First-principles data

## In$_2$CdSiN$_4$ (I$\bar{4}$2m)
HSEsol results
computed lowest direct bandgap: 2.083 eV

## MgGaAlSeSTe2 (P1), +1.5% biaxial strain in the (010) plane, other dimensions held
GW (G0W0@r2SCAN) results
computed lowest direct bandgap: 3.241 eV

## Ag$_2$Ba$_2$SeTeF$_2$ (P4mm), +3% (100) biaxial strain, out-of-plane dimension fixed
r²SCAN results
computed lowest direct bandgap: 1.544 eV

## GeSi$_5$ (I$\bar{4}$m2), under uniaxial strain of -3% in the [110] direction, other dimensions fixed
HSE06 results
computed lowest direct bandgap: 1.119 eV

## SnGe$_3$Se$_3$Te (Pm), -2.4% equibiaxial strain in (001)
LC-ωPBE results
computed lowest direct bandgap: 4.416 eV

## Li3Cl2At (Imm2)
DD-r2SCANH results
computed lowest direct bandgap: 5.843 eV

## zincblende MgSe
M11-L results
computed lowest direct bandgap: 3.449 eV
experimental value: band gap = 4.05 eV (zinc blende, 300 K)

## In2Te5 (I4/m)
HSE06 results
computed lowest direct bandgap: 1.728 eV

## CdI2-type SiS2 (P-3m1), +1.2% shear strain between [11-20] and [0001]
HSE06 results
computed lowest direct bandgap: 2.881 eV

## α-AgGaO2 (R-3m), at 2.5 GPa
LDA results
computed lowest direct bandgap: 1.835 eV
experimental value: AgGaO2 (Pna21) at ambient pressure: band gap = 2.2 eV (powder)

## Cs$_2$TeBr$_6$ (I4/mmm)
GW (G0W0@r2SCAN) results
computed lowest direct bandgap: 3.921 eV

## α-HgS, under uniaxial strain of +1.5% in the [0001] direction, other dimensions fixed
HSE06+D3(BJ) results
computed lowest direct bandgap: 2.368 eV
experimental value: unstrained HgS (cinnabar (alpha), P3121): band gap = 2.1 eV (direct)